compound  symmetry  method  volume [Å^3/atom]  expt.
AgAu$_{2}$SrGe  No. 44  r²SCAN+D3(BJ)-ATM  21.8  -
LaRuGe  P4/nmm  CHGNet 0.3.0 (machine-learned potential)  22.1  -
Cu$_{3}$Pt$_{2}$Co$_{2}$  No. 12  PET-OMat-S (machine-learned potential)  12.9  -
Ga$_{4}$Mn$_{2}$Sc  No. 139  r²SCAN  15.6  -
Ge$_{2}$STe  No. 11  HSE  24.8  -
Fe13Si2  C2/m  GGA-PBEsol  10.7  -
Ti3C  Immm  r²SCAN  14.6  -
Zr6O3N  R3  MACE-MPA-0 (machine-learned potential)  14.8  -
La2Si2O7  C2/m  MACE-MPA-0 (machine-learned potential)  15.0  La2Si2O7 (P-1): volume 13.17 Å³/atom (diffraction)
NbTiHf$_{2}$N$_{4}$  No. 119  r²SCAN  10.9  -
ε-FeSi  -  r²SCAN  10.7  -
Al$_{5}$Cu$_{4}$Rh  No. 83  PET-MAD-S 1.6 (machine-learned potential)  13.0  -
Sn$_{4}$RhLa$_{2}$  No. 38  GGA-PBEsol  26.0  -
HgZn$_{2}$CdS$_{3}$Se  No. 1  GGA-PBEsol  22.8  -
ScAg8Zn2  C2/m  r²SCAN  17.0  -
In$_{4}$Au$_{4}$Te$_{7}$Se  No. 8  MACE-MPA-0+D3(BJ) (machine-learned potential)  32.5  -
Si$_{2}$GeO$_{6}$  No. 5  rigid-ion Morse (force field)  13.7  -
Pt2Co3Cu3  C222  r²SCAN  12.5  -
InAl4As3Sb2  Cm  r²SCAN  26.3  -
TiZrGe$_{2}$O$_{8}$  No. 35  PET-OMAD-S+D3(BJ) (machine-learned potential)  10.3  -
Ni$_{5}$Ta  No. 65  r²SCAN  11.5  -
Sc$_{2}$As  No. 129  GGA-PBEsol  19.2  -
CdZn2S2Te  P3m1  Stillinger-Weber (force field)  24.4  -
Au$_{3}$Pt$_{2}$Ba  No. 191  PET-OMAD-S (machine-learned potential)  20.4  -
Ag$_{4}$Pd$_{3}$  No. 71  EAM (force field)  15.9  -
PtSeO4  Cmcm  GGA-PBEsol  11.7  -
W$_{5}$Ta$_{2}$  No. 166  GGA-PBEsol  16.1  -
Al3InPAsSb2  Amm2  PET-OMat-S (machine-learned potential)  27.4  -
NiCo$_{3}$Pt$_{4}$Mn  No. 44  r²SCAN  13.4  -
Al$_{3}$Co$_{3}$NbW  No. 99  GGA-PBEsol  13.4  -
PdCo$_{2}$  No. 189  GGA-PBEsol  12.0  -
Cd$_{3}$Ag$_{2}$Au$_{4}$  No. 12  BEEF-vdW  20.1  -